Computed values

Task: estimate the TASK result for CuCoP2O7 [C2].
Answer: largest spin moment on one atom 2.925 μB

Task: estimate the B3PW91 result for MnC2N2S2 [C2/m] (↑↑ spin arrangement).
Answer: largest spin moment on one atom 4.469 μB
Measurements on MnC2N2S2 (C2/m) find an ordered moment of 4.02 μB (for Mn, at 1.5 K, by neutron diffraction, on a powder).

Task: estimate the r²SCANh result for LiY2RuO6 [C2/m].
Answer: largest spin moment on one atom 2.136 μB

Task: estimate the r²SCANh result for BiGa2FeO6 [R3] (remark: not the ground state).
Answer: largest spin moment on one atom 4.135 μB

Q: What does PBE+U give for SbNi7O12 [Cm]?
A: The largest spin moment on one atom is 1.470 μB.

Q: What does PBEsol+U give for Tl2MnF4 [I4/mmm]?
A: The largest spin moment on one atom is 4.479 μB.

Q: What does hybrid DFT (HSE06) give for AcFeO6I [P312]?
A: The largest spin moment on one atom is 4.111 μB.

Q: What does DFT (r2SCAN) give for KGdTe4 [P4/nbm]?
A: The largest spin moment on one atom is 7.095 μB.

Q: What does mBEEF give for BaMn2NP [Cmcm] (remark: not the ground state; doubtful: the result may owe much to the strain of another method's geometry)?
A: The largest spin moment on one atom is 2.721 μB.

Q: What does r²SCAN+SOC give for Sc3CoPt2 [P4/mmm] (-1.5% isotropic strain within the (001) plane) (remark: doubtful)?
A: The largest spin moment on one atom is 1.376 μB.

Q: What does LDA+SOC give for La2CrCu3P4 [P-4m2] (using the La2CrIr3P4 cell parameters)?
A: The largest spin moment on one atom is 3.051 μB and the largest orbital moment on one atom, in size is 0.011 μB.

Q: What does mTASK give for Cs3MnCl5 [I4/mcm]?
A: The largest spin moment on one atom is 4.600 μB.

Q: What does PBEsol+SOC give for CaEuFe4Si4 [Cmmm] (-3% biaxial strain in the (010) plane)?
A: The largest spin moment on one atom is 6.309 μB and the largest orbital moment on one atom, in size is 0.505 μB.

Q: What does DFT (LDA) give for ZnMn2TiO6 [R3]?
A: The largest spin moment on one atom is 3.880 μB.

Task: estimate the r²SCAN+rVV10 result for HgIrF6 [R-3].
Answer: largest spin moment on one atom 0.598 μB

Q: What does DFT (r2SCAN) give for Ba3MnO4 [R-3c]?
A: The largest spin moment on one atom is 2.796 μB.